First-principles data

With r²SCAN+D3(BJ), we obtain for tetragonal Ag2CuAsSe4 (I-4) a calculated VBM–CBM gap of 0.00 eV.
With HSE, we obtain for tetragonal Fr5CuO2Po (P4/mmm) (+1.5% uniaxial strain along [110], other dimensions held) a calculated minimum vertical band gap of 1.294 eV.
Calculations on trigonal BaGa2H2 (P-3m1) with PBEsol+D3(BJ) yield an atomic volume of 15.9 Å3/atom. Experimentally, BaGa2H2 (P-3m1) has a volume of 17.40 Å³/atom (diffraction).
With r²SCAN, we obtain for tetragonal PdCuIn4 (P4/mmm) an intraband plasma frequency ωp (isotropic average) of 7.472 eV, an intraband plasma energy for polarisation parallel to the basal plane of 7.634 eV, an ωp ∥ c of 7.138 eV, a bulk resistivity × MFP, directional mean of 10.59 10⁻¹⁶ Ω m², a basal-plane ρλ of 10.17 10⁻¹⁶ Ω m² and an out-of-plane (c-axis) ρλ product of 11.52 10⁻¹⁶ Ω m².
Calculations on tetragonal Sn3Ge (P-4m2) with SOGGA yield an atomic volume of 31.3 Å3/atom.
Calculations on trigonal MgPbZnSe3 (P3m1) with BLYP yield a lowest optical phonon frequency at Γ (imaginary shown as negative) of 26.26 cm^-1.
Calculations on rhombohedral YCuSe2 (R-3m) with PET-MAD-S 1.6 (machine-learned potential) (remark: without LO-TO splitting) yield a highest-frequency Γ mode without LO–TO splitting of 314 cm^-1.
With HSE, we obtain for monoclinic Sr2As2O2Te2Se (C2/m) a calculated VBM–CBM gap of 1.16 eV.
Calculations on tetragonal MgZrN2 (I4_1/amd) (-2% biaxial strain in the (001) plane) with r²SCAN yield an atomic volume of 11.2 Å3/atom.
Calculations on tetragonal NbTi3C2N2 (I4/mmm) with r²SCAN yield a bulk resistivity at room temperature of 24.3 μΩ cm.
Calculations on Z-phase TaCrN (P4/nmm) (-0.5% biaxial strain in the (100) plane) with HSE yield a calculated VBM–CBM gap of 0.00 eV.
Calculations on rhombohedral CaHgCl2 (R-3m) with r²SCAN yield a CBM effective mass of 0.45 m_e.